Simulation summary

Task: estimate the HSE06 result for Sr2EuAl (P4mm).
Answer: cell volume per atom 41.9 Å^3/atom

Task: estimate the vdW-DF3-opt1 result for Mg3Y6Cu2Ni (Cmmm).
Answer: cell volume per atom 23.2 Å^3/atom

Task: estimate the HSE06 result for MnRhPtSn (F-43m).
Answer: cell volume per atom 16.0 Å^3/atom

Task: estimate the r²SCAN+SOC result for CuGeP2 (I-42d).
Answer: cell volume per atom 18.6 Å^3/atom

Task: estimate the vdW-DF-cx result for titanium orthosilicate (I4_1/amd).
Answer: cell volume per atom 9.8 Å^3/atom

Q: What does WC give for CaZrGa (P4/nmm)?
A: The cell volume per atom is 24.8 Å^3/atom.

Q: What does HSE06 give for Mg2Zn3S3Se2 (Cm)?
A: The cell volume per atom is 22.3 Å^3/atom.

Task: estimate the HISS result for ScMnPb (P63/mmc) (remark: doubtful).
Answer: cell volume per atom 22.2 Å^3/atom

Q: What does PET-MAD-S 1.6 (machine-learned potential) give for NbTaAl6 (P4/mmm)?
A: The cell volume per atom is 15.7 Å^3/atom.

Task: estimate the r²SCAN-L result for Ta2CrIr (P4/mmm).
Answer: cell volume per atom 15.5 Å^3/atom

Q: What does PET-MAD-S 1.6 (machine-learned potential) give for Ag2Al3 (I4/mmm)?
A: The cell volume per atom is 16.7 Å^3/atom.

Q: What does TPSS give for titanium arsenide (P-6m2) ((0001) biaxial strain, ε = -1%)?
A: The cell volume per atom is 17.3 Å^3/atom.

Q: What does r2SCAN give for TaWCr2 (Fm-3m)?
A: The cell volume per atom is 14.1 Å^3/atom.

Q: What does LDA give for RbHS (R3m) (at 3 GPa)?
A: The cell volume per atom is 20.3 Å^3/atom.

Q: What does r²SCAN+D3(BJ)-ATM give for Ca3Ga2O6 (I4/mmm) (3 GPa)?
A: The cell volume per atom is 11.9 Å^3/atom.

Q: What does r2SCAN give for SiGeO4 (P1)?
A: The cell volume per atom is 15.5 Å^3/atom.

Q: What does r2SCAN give for ScTi5 (P-62m)?
A: The cell volume per atom is 18.3 Å^3/atom.

Task: estimate the PBEsol result for Pb2TiSnO6 (P4mm).
Answer: cell volume per atom 13.0 Å^3/atom

Q: What does HSE06 give for Cr4Ga (I4/m)?
A: The cell volume per atom is 11.7 Å^3/atom.

Task: estimate the PBEsol result for PbBiF5 (C2/c).
Answer: cell volume per atom 20.9 Å^3/atom

Task: estimate the optPBE-vdW result for Pb2CdO2ICl (Cm).
Answer: cell volume per atom 25.3 Å^3/atom

Task: estimate the GFN1-xTB (tight binding) result for Ge2C3 (C2/m).
Answer: cell volume per atom 11.3 Å^3/atom

Q: What does r2SCAN give for wurtzite zinc oxide (P6_3mc)?
A: The cell volume per atom is 11.9 Å^3/atom.
Experiment gives it a volume of 11.90 Å³/atom (298 K, diffraction).

Q: What does r2SCAN give for BaZn2AlSi (Fmm2)?
A: The cell volume per atom is 21.5 Å^3/atom.

Q: What does r2SCAN give for cobalt distannide (I4/mcm) (-1.5% axial strain in the [110] direction)?
A: The cell volume per atom is 17.9 Å^3/atom.
In the lab, unstrained CoSn2 (I4/mcm) shows a volume of 18.42 Å³/atom (diffraction).

Task: estimate the PBEsol result for Sn3As2SeS5 (P1) (+0.5% biaxial strain in the (010) plane).
Answer: cell volume per atom 25.0 Å^3/atom

Q: What does rVV10 give for InAl3P3N (P3m1)?
A: The cell volume per atom is 19.5 Å^3/atom.

Task: estimate the r2SCAN result for Ti2Cu5Pd (I4/mmm).
Answer: cell volume per atom 13.4 Å^3/atom

Task: estimate the r2SCAN result for LaYO3 (P3m1) (-2.25% biaxial strain in the (0001) plane).
Answer: cell volume per atom 14.7 Å^3/atom

Task: estimate the HSE06 result for Na2ScO6I (R-3).
Answer: cell volume per atom 11.6 Å^3/atom

Q: What does PET-OMAD-S (machine-learned potential) give for InAl3N3As (Pm) (4 GPa)?
A: The cell volume per atom is 13.6 Å^3/atom.

Task: estimate the HSE06 result for ZnSiO3 (Amm2).
Answer: cell volume per atom 13.1 Å^3/atom
When ZnSiO3 (C2/c) is measured, the volume is 11.05 Å³/atom (diffraction).